Computed values

orthorhombic MnNbGa₂ (Pmn2₁) / PET-OMat-S (machine-learned potential) (remark: not the ground state; without LO-TO splitting) / highest Γ-point phonon frequency 252 cm^-1
CsCl-type cobalt monoaluminide, [111] axis strained uniaxially by +4.5% / GGA-PBEsol (remark: without LO-TO splitting) / highest Γ-point phonon frequency 348 cm^-1
trigonal CaMg₂Bi₂ (P-3m1), [1-100] axis strained uniaxially by -0.5% / PET-OMat-S (machine-learned potential) (remark: without LO-TO splitting) / highest Γ-point phonon frequency 224 cm^-1
orthorhombic Hf₃Nb₄ (Fmm2) / PET-OMat-S (machine-learned potential) (remark: without LO-TO splitting) / highest Γ-point phonon frequency 167 cm^-1
hexagonal ZrTiSi₂ (P-6m2) / PET-OMAD-S (machine-learned potential) (remark: without LO-TO splitting) / highest Γ-point phonon frequency 404 cm^-1
trigonal SrLa₂Sn₃O₉ (P-3m1) / SevenNet-0 (machine-learned potential) (remark: without LO-TO splitting) / highest Γ-point phonon frequency 570 cm^-1
zinc-blende cadmium monoxide, +1.5% (001) biaxial strain, out-of-plane dimension fixed / LAK (remark: doubtful: the differences between the cells may be largely numerical noise or rounding; without LO-TO splitting) / highest Γ-point phonon frequency 307 cm^-1 [expt.: unstrained CdO (rocksalt, Fm-3m): highest zone-centre phonon = 262 cm⁻¹ (infrared measurements)]
trigonal FeCo₄Ni (P3m1) / SevenNet-0 (machine-learned potential) (remark: without LO-TO splitting) / highest Γ-point phonon frequency 328 cm^-1